Calculated properties

GGA-PBEsol run on SrHfCO [#156] finished: energy of formation = -1.48 eV per atom
LDA run on HfTa₂ZrSi₄ [#25], ε_biax = +3% in the (001) plane finished: volume = 16.7 Å³ per atom
vdW-DF-C09 run on Bi₂RuFeO₆ [#146] (remark: not the ground state; doubtful: it includes the strain energy of another functional's geometry) finished: energy of formation = -1.38 eV per atom
GGA-PBE run on Hf3TiS8 [I-42m] finished: hole mass (harmonic mean over directions) = 0.546 m_e
HSE06@PBE run on PbP, sheet finished: calculated band gap = 1.04 eV
MS2 run on NbS2, sheet finished: density of states within about 0.2 eV of the Fermi level = 0.845 states/eV per atom
GGA-PBE run on FeVO₄ [#65] finished: net moment = 0.25 μB per atom
PET-OMat-S (machine-learned potential) run on δ2-MoN, at 10 GPa finished: volume = 9.8 Å³ per atom [experimental value: MoN (P63mc) at ambient pressure: volume = 10.01 Å³/atom (diffraction)]
rev-vdW-DF2 run on WVSe₃Te [#156] finished: energy of formation = -0.50 eV per atom
r2SCAN+rVV10 run on VSnSe₄ [#10] (remark: doubtful: it includes the strain energy of another functional's geometry) finished: energy of formation = -0.55 eV per atom
r²SCAN run on B₃V₃N₈ [#174], -1.5% [11̄00] uniaxial strain finished: calculated smallest direct gap = 0.672 eV
rSCAN run on La3Ni2B2N3 [I4/mmm], +2.4% biaxial strain in the (001) plane finished: density of states within about 0.2 eV of the Fermi level = 0.318 states/eV per atom
PBE+D3(BJ) run on BiTaAs2Cl2 [P-6m2] finished: lattice constant a = 3.141 Å, lattice constant c = 15.04 Å, density = 7.892 g/cm³, mean distance to the nearest neighbour = 2.843 Å
PBE+U run on Ag₂FeGaF₇ [#74] finished: lattice constant a = 7.407 Å, lattice constant b = 10.67 Å, lattice constant c = 7.925 Å
GGA-PBEsol run on Pb₂SnTiO₆ [#99], ε_biax = -2% in the (001) plane finished: energy relative to the unstrained cell = 6.801 meV/atom, mean in-plane stress, positive in tension = -3.474 GPa
PBE+D3(BJ) run on WMoS₂Se₂ [#187], +1.5% [11̄00] uniaxial strain (remark: doubtful) finished: mean electron mass = 0.43 electron masses
GFN1-xTB (tight binding) run on Pb6SSe2Te3 [C2/m], +1.2% biaxial strain in the (001) plane finished: volume = 27.5 Å³ per atom
PET-OMAD-S (machine-learned potential) run on SnAl₇ [#123] finished: elastic constant C44 = 27.02 GPa
GGA-PBE run on Ta₂C [#166] (remark: without LO-TO splitting) finished: top optical phonon = 668 cm⁻¹
GGA-PBE run on fluorite-type CoSi₂, ε_biax = -3% in the (001) plane finished: calculated band gap = 0.00 eV
HSE06 run on ScGe2SbSe5 [P3m1] finished: calculated smallest direct gap = 0.983 eV
WC run on Ta₃AlC₂ MAX phase, ε_biax = +1% in the (0001) plane finished: density of states within about 0.4 eV of the Fermi level = 0.235 states/eV per atom
HSE06@PBE run on Mo₂SeTe₃ [#156], -2% [0001] uniaxial strain finished: calculated band gap = 0.91 eV
GGA-PBE run on Zr₂HF [#115], at 6 GPa finished: volume = 13.8 Å³ per atom
r²SCAN run on Al₂NP [#156], at 10 GPa finished: volume = 13.9 Å³ per atom
GGA-PBE run on Sc2GaN3 [P-3m1] finished: density = 5.124 g/cm³, mean distance to the nearest neighbour = 2.206 Å, lattice constant a = 3.156 Å, lattice constant c = 7.575 Å, mean distance from the Ga site to its 6 nearest neighbours = 2.181 Å
AM05 run on CrSbO₄ [#63] (remark: not the ground state) finished: largest spin moment on one atom = 2.306 μB
r²SCAN run on FeNi₅ [#164] finished: density of states within about 0.2 eV of the Fermi level = 1.160 states/eV per atom, spin polarisation near the Fermi level = -75.73 %, largest spin moment on one atom = 3.056 μB
r²SCAN run on InAlN2 [Pna21], +2% uniaxial strain along [010] finished: mean electron mass = 0.21 electron masses
optB88-vdW run on Ge₂SeCTe₅ [#156] (remark: doubtful: it includes the strain energy of another functional's geometry) finished: energy of formation = 0.45 eV per atom
MACE-MPA-0 (machine-learned potential) run on tetragonal CaO₂ [#139] (remark: doubtful: the cell is unstable against strain in DFT) finished: bulk modulus = 71 GPa
r²SCAN run on YLuSi₂O₇ [#12] finished: volume = 12.8 Å³ per atom